Computed values

| crystal | space group | case | method | remark | result | measured |
|---|---|---|---|---|---|---|
| GaTe (gallium telluride) | - | free-standing 2D crystal, at the lattice parameters of GaSe | MS2 | - | electron affinity 3.58 eV | - |
| 4H-SiC | P63mc | -2% uniaxial strain along [11-20] | MACE-MPA-0 (machine-learned potential) | - | E_strain 5.495 meV per atom; uniaxial normal stress (compression negative) -8.353 GPa | - |
| ZnIn₂Se₄ (zinc indium selenide) | Fd-3m, no. 227 | - | PBE | - | ΔHf -0.54 eV per atom | - |
| W2S3Se | P-6m2 | P-6m2 order with 15% unlike pairs | rev-vdW-DF2 | doubtful: it includes the strain energy of another functional's geometry | ΔHf -0.91 eV per atom | - |
| NbZrO4 | P4/mmm | +1.2% uniaxial strain along [110] | MACE-MPA-0 (machine-learned potential) | - | E_strain 2.234 meV per atom; uniaxial normal stress (compression negative) 5.404 GPa | - |
| Ag3Cu3Al2 | Pm | - | LDA | - | density of electronic states g(E) within roughly 0.2 eV on either side of the Fermi level 0.265 states/eV per atom | - |
| NaCl-type tin antimonide | - | [001] axis strained uniaxially by +1% | PBEsol | - | calculated bandgap energy 0.00 eV | unstrained SnSb (alloy, R-3m): band gap = 0 eV (metallic, no gap) |
| La₃Sc₃In₂C₂ | P-4m2, no. 115 | - | PBEsol | - | V/N 22.7 Å³/atom | - |
| InGa₂As₃ | Imm2, no. 44 | under biaxial strain of +1% in the (010) plane | PBEsol | - | calculated bandgap energy 0.00 eV | - |
| ordered In₀.₅Ga₀.₅P | P3m1, no. 156 | - | PBE | - | V/N 23.6 Å³/atom | - |
| ordered In₀.₅Al₀.₅P₀.₅As₀.₅ | P3m1, no. 156 | - | PBEsol | - | transverse wave speed cT in a polycrystalline solid 2.804 km s⁻¹; θD from the mean sound velocity 322.6 K | - |
| B2NSb | P-6m2 | - | vdW-DF-C09 | - | V/N 14.8 Å³/atom | - |
| CoMn | Pmmn, no. 59 | - | PBEsol | - | density of electronic states g(E) within roughly 0.2 eV on either side of the Fermi level 1.528 states/eV per atom | - |
| LaSc₂S₄I | P4/mmm, no. 123 | - | PBE | without LO-TO splitting | highest optical phonon frequency at Γ 300 1/cm | - |
| 1T-chromium diselenide | - | +1.5% biaxial (0001) strain at constant perpendicular cell length | LDA | - | density of electronic states g(E) within roughly 0.2 eV on either side of the Fermi level 0.651 states/eV per atom; mean carrier speed at the Fermi energy 3.264 10⁵ m/s; spin polarization P close to the Fermi level 74.91 %; maximum local spin moment 2.323 Bohr magnetons; E_strain 4.194 meV per atom; direction-averaged in-plane stress σip (positive for tension) 2.319 GPa | - |
| AlB5N6 | P3m1 | - | GW (G0W0@PBE) | - | calculated minimum direct band gap 6.206 eV | - |
| orthorhombic TiNiSi | Pnma, no. 62 | at p = 9 GPa | PBEsol | - | V/N 12.3 Å³/atom | TiNiSi (Pnma) at ambient pressure: volume = 13.19 Å³/atom (diffraction) |
| willemite-II silicon nitride | - | under uniaxial strain of +2.4% in the [001] direction, other dimensions fixed | GFN1-xTB (tight binding) | doubtful | hole conductivity effective mass (directional harmonic mean) 2.472 m₀ | - |
| MoAlN₂ | P4/mmm, no. 123 | - | PBEsol | - | calculated bandgap energy 0.00 eV | - |
| Ta₃HfC₂ | P6₃/mmc, no. 194 | at the lattice parameters of Ta₃AlC₂ | AM05 | - | density of electronic states g(E) within roughly 0.4 eV on either side of the Fermi level 0.547 states/eV per atom | - |
| HfZr3Ti2N6 | Amm2 | +3% biaxial strain in the (001) plane | MACE-MPA-0 (machine-learned potential) | - | V/N 11.9 Å³/atom | - |
| hexagonal-diamond Ge | P63/mmc | +1.2% biaxial strain in the (0001) plane | LDA | - | V/N 22.3 Å³/atom | unstrained Ge (Fd-3m): volume = 22.64 Å³/atom (298 K, diffraction) |
| MnCo₇ | P4/mmm, no. 123 | - | PBE | - | magnetization M 1.39 μB/atom | - |
| InGa2As2Sb | P3m1 | +4.5% biaxial strain in the (0001) plane, other dimensions held | MACE-MPA-0 (machine-learned potential) | - | E_strain 38.86 meV per atom; direction-averaged in-plane stress σip (positive for tension) 4.540 GPa | - |
| ordered W₀.₅Mo₀.₅Se₁.₇₅Te₀.₂₅ | Pm, no. 6 | under biaxial strain of +1.5% in the (100) plane | HSE06@PBE | - | calculated bandgap energy 1.23 eV | - |
| Zr3Si3N8 | R3 | - | PBE | - | G_Hill 56.39 GPa; VRH-averaged elastic modulus E 150.3 GPa; elastic stiffness coefficient c11 200.8 GPa; elastic stiffness coefficient c12 117.3 GPa; elastic stiffness coefficient c13 95.51 GPa | - |
| Sc₂Ge₂Te₅ | P-3m1, no. 164 | - | r²SCAN+rVV10 | - | lowest optical-branch frequency at the BZ center (negative for an imaginary mode) -28.77 1/cm | - |
| Hf₂SnPtS₈ | P2/m, no. 10 | - | PBE+D3(BJ) | - | shortest bond length from Hf to its first coordination sphere 2.527 Å; maximum distance from Hf to its first-shell neighbors 2.546 Å | - |
| ordered Ba₁.₅Sr₀.₅OBr₂ | Cm, no. 8 | - | PBE | doubtful | hole conductivity effective mass (directional harmonic mean) 2.622 m₀ | - |
| GeSi₅C₆ | P3m1, no. 156 | - | HSE06@PBE | - | calculated bandgap energy 2.65 eV | - |
| TiWAg2S4 | P3m1 | at 1 GPa | PBE | - | magnetization M 0.05 μB/atom | - |
| MgHfSi₂O₇ | C2, no. 5 | - | PBE | without LO-TO splitting | highest optical phonon frequency at Γ 1106 1/cm | - |